According to PBEsol, orthorhombic CsBi₂F₇ in Cmmm, no. 65 (-0.75% uniaxial strain along [001]) has a calculated minimum direct energy gap of 3.691 eV.
According to TPSSh, ZrTiSnS6 in P3m1 (-2% uniaxial strain along [11-20]) has a calculated minimum direct energy gap of 1.118 eV.
At the DSH level, rhombohedral Ba₄MgSe₅ in R3̄m, no. 166 shows a calculated minimum direct energy gap of 3.586 eV.
According to HSE06, TlRbSe in F-43m has a calculated minimum direct energy gap of 2.252 eV.
At the evGW0@r²SCAN level, tetragonal AlSb in P4₂/mnm, no. 136 shows a calculated minimum direct energy gap of 1.736 eV. In the lab, AlSb (F-43m) shows a smallest direct gap of 2.27 eV (300 K).
According to HSE03, tetragonal LiBaBi in P4/nmm, no. 129 has a calculated minimum direct energy gap of 0.576 eV.
According to HSE06, rhombohedral Li₅Br₄F in R3̄m, no. 166 has a calculated minimum direct energy gap of 5.675 eV.
According to MS2, orthorhombic Al₆P₅As in C222, no. 21 (at 2 GPa) has a calculated minimum direct energy gap of 1.885 eV.
At the PBEsol level, wurtzite BP (-1.6% uniaxial strain along [11-20]) shows a calculated minimum direct energy gap of 2.500 eV. Experimentally, BP (F-43m) has a smallest direct gap of 4.25 eV (film, photo- and electroreflectance).
At the DD-RSH-CAM level, orthorhombic RbAu₂SbSe₄ in I222, no. 23 (at 1.5 GPa) shows a calculated minimum direct energy gap of 1.732 eV.
According to r²SCAN+SOC, orthorhombic Pb₃HgSeTe₃ in Amm2, no. 38 has a calculated minimum direct energy gap of 0.484 eV.
At the PBEsol level, trigonal KYSe₂ in P3̄m1, no. 164 shows a calculated minimum direct energy gap of 2.370 eV.
At the SCAN+rVV10 level, 2H-YCuO₂ (at 10 GPa) shows a calculated minimum direct energy gap of 3.029 eV.
At the r²SCANh level, tetragonal BaCaAg₂Te₂F₂ in P4mm, no. 99 shows a calculated minimum direct energy gap of 2.362 eV.
According to HSE06+D3(BJ), monoclinic Al₄TeSe₂S in Pm, no. 6 has a calculated minimum direct energy gap of 1.601 eV, a direction-averaged hole mass mh (harmonic mean) of 0.430 mₑ, a shear modulus (VRH average) of 20.19 GPa, a polycrystalline Young's modulus (Hill) of 50.59 GPa and a Poisson's ratio (Voigt–Reuss–Hill average) of 0.253.
At the GW (G0W0@PBEsol) level, monoclinic BiSbTe₅ in Cm, no. 8 (-2% uniaxial strain along [010]) shows a calculated minimum direct energy gap of 0.911 eV.
At the LDA level, 2H-SiC in P63mc (+1.5% biaxial strain in the (11-20) plane) shows a calculated minimum direct energy gap of 3.867 eV. Measurements on unstrained SiC (3C, F-43m) find a smallest direct gap of 6.0 eV (298 K).
At the HSE06 level, rhombohedral NaSc₂BiO₆ in R3, no. 146 shows a calculated minimum direct energy gap of 3.307 eV.
At the MGGAC level, rhombohedral CaLu₂SnO₆ in R3, no. 146 shows a calculated minimum direct energy gap of 4.272 eV.
At the HSE06 level, InAl4Sb4As in Cm shows a calculated minimum direct energy gap of 1.547 eV.
According to r2SCAN, tetragonal CuAl₂BiSe₂ in I4̄m2, no. 119 has a calculated minimum direct energy gap of 0.153 eV.
According to CAM-B3LYP, trigonal Mg₄Zn₂S₃Se₃ in P3m1, no. 156 has a calculated minimum direct energy gap of 5.955 eV.
According to HSE06, RaS in Fm-3m has a calculated minimum direct energy gap of 3.370 eV.
At the WC level, SnPtO4 in I41md shows a calculated minimum direct energy gap of 0.796 eV.